Computed values

When orthorhombic NiGe (Pnma, no. 62) (uniaxial [001] strain of -1%) is calculated with r2SCAN, the density of states within about 0.2 eV of the Fermi level is 0.290 states/eV per atom, the energy relative to the unstrained cell is 0.471 meV/atom and the uniaxial stress, positive in tension is -1.245 GPa.
We ran r2SCAN on Ag4Al3 (Immm, no. 71) (+2% equibiaxial strain in (001), other strain components zero) and found that its density of states within about 0.2 eV of the Fermi level is 0.262 states/eV per atom, its energy relative to the unstrained cell is 8.422 meV/atom and its mean in-plane stress, positive in tension is 3.915 GPa.
When SnC (Imm2) is calculated with PBEsol+D3(BJ), the density of states within about 0.2 eV of the Fermi level is 0.229 states/eV per atom.
We ran BEEF-vdW on 1T-ZrTe2 (P-3m1, no. 164) (uniaxial [11-20] strain of +3%) and found that its density of states within about 0.2 eV of the Fermi level is 0.275 states/eV per atom, its mean Fermi velocity is 3.823 10⁵ m/s, its energy relative to the unstrained cell is 4.803 meV/atom and its uniaxial stress, positive in tension is 1.654 GPa.
We ran HSE06 on Ba2PdAuP2 (P-6m2, no. 187) (external pressure of 2 GPa) (remark: doubtful: the average over energy may be far from the value at the Fermi level itself, and can even change the other way) and found that its density of states within about 0.2 eV of the Fermi level is 0.168 states/eV per atom.
We ran AM05 on Ag4Al (Immm) and found that its density of states within about 0.2 eV of the Fermi level is 0.243 states/eV per atom.
We ran r2SCAN on Ba3MgO (Pm-3m) (-2% biaxial strain in the (001) plane) and found that its density of states within about 0.2 eV of the Fermi level is 0.850 states/eV per atom, its energy relative to the unstrained cell is 1.988 meV/atom and its mean in-plane stress, positive in tension is -0.547 GPa.
We ran LDA on Zr3S5Te (P3m1, no. 156) and found that its density of states within about 0.2 eV of the Fermi level is 0.219 states/eV per atom.
We ran LDA on CuCd (Pnma, no. 62) (in the unit cell of PdCd) and found that its density of states within about 0.2 eV of the Fermi level is 0.319 states/eV per atom.
When beta-Sn (I4_1/amd, no. 141) ((110) biaxial strain, ε = -1%) is calculated with r2SCAN, the density of states within about 0.2 eV of the Fermi level is 0.438 states/eV per atom, the mean Fermi velocity is 13.38 10⁵ m/s, the Drude plasma energy (mean over directions) is 9.065 eV, the resistivity times mean free path, ρλ (mean over directions) is 8.756 10⁻¹⁶ Ω m², the energy relative to the unstrained cell is 1.866 meV/atom and the mean in-plane stress, positive in tension is -1.094 GPa.
When CuInSn (P4_2/mmc, no. 131) is calculated with LDA, the density of states within about 0.2 eV of the Fermi level is 0.338 states/eV per atom.
We ran r2SCAN on Ti5Al2 (C2/m, no. 12) (external pressure of 12 GPa) (remark: doubtful: the average over energy may be far from the value at the Fermi level itself, and can even change the other way) and found that its density of states within about 0.2 eV of the Fermi level is 0.893 states/eV per atom.
When MgLu3N (Pm-3m) is calculated with LDA, the density of states within about 0.2 eV of the Fermi level is 1.050 states/eV per atom, the shear modulus (Hill average) is 58.55 GPa, the Young's modulus (Hill average) is 145.1 GPa, the elastic constant C11 is 161.0 GPa, the elastic constant C12 is 58.47 GPa and the elastic constant C44 is 63.99 GPa.
We ran r2SCAN-L on ZrNi6Al (P4/mmm, no. 123) ((110) biaxial strain, ε = +3%) and found that its density of states within about 0.2 eV of the Fermi level is 0.774 states/eV per atom.
When Ge5Si2C (Cmm2, no. 35) (external pressure of 12 GPa) is calculated with PBEsol, the density of states within about 0.2 eV of the Fermi level is 0.059 states/eV per atom.
We ran HSE06 on W3MoN4 (Pm) and found that its density of states within about 0.2 eV of the Fermi level is 0.560 states/eV per atom.
We ran r2SCAN on Zr2P2S (I4/mmm, no. 139) and found that its density of states within about 0.2 eV of the Fermi level is 0.173 states/eV per atom.
When TaNiGe2 (P4/mmm) is calculated with rev-vdW-DF2, the density of states within about 0.2 eV of the Fermi level is 1.078 states/eV per atom and the mean Fermi velocity is 3.046 10⁵ m/s.
When Rh2NiAl (P4/mmm, no. 123) is calculated with MS2, the density of states within about 0.2 eV of the Fermi level is 0.866 states/eV per atom and the mean Fermi velocity is 2.886 10⁵ m/s.
When LaCoAl5 (P4/mmm, no. 123) is calculated with r2SCAN, the density of states within about 0.2 eV of the Fermi level is 0.261 states/eV per atom.
We ran r2SCAN+SOC on TaW3 (Immm, no. 71) and found that its density of states within about 0.2 eV of the Fermi level is 0.333 states/eV per atom and its mean Fermi velocity is 7.544 10⁵ m/s.
We ran r2SCAN-L on TiRu2Pt2Al3 (P4mm, no. 99) and found that its density of states within about 0.2 eV of the Fermi level is 0.307 states/eV per atom.
When FeB2 (Pmmn) is calculated with MS-B86bl, the density of states within about 0.2 eV of the Fermi level is 0.242 states/eV per atom.
As measured, unstrained NiSi2 (Fm-3m) has a plasma energy of 4.6 eV (Drude fit to optical constants). We ran GAM on CaF2-type NiSi2 ((111) biaxial strain, ε = +1.2%) and found that its density of states within about 0.2 eV of the Fermi level is 0.303 states/eV per atom, its mean Fermi velocity is 6.618 10⁵ m/s, its Drude plasma energy (mean over directions) is 5.611 eV, its Drude plasma energy (in the basal plane) is 5.676 eV, its Drude plasma energy (along c) is 5.480 eV and its resistivity times mean free path, ρλ (mean over directions) is 12.17 10⁻¹⁶ Ω m².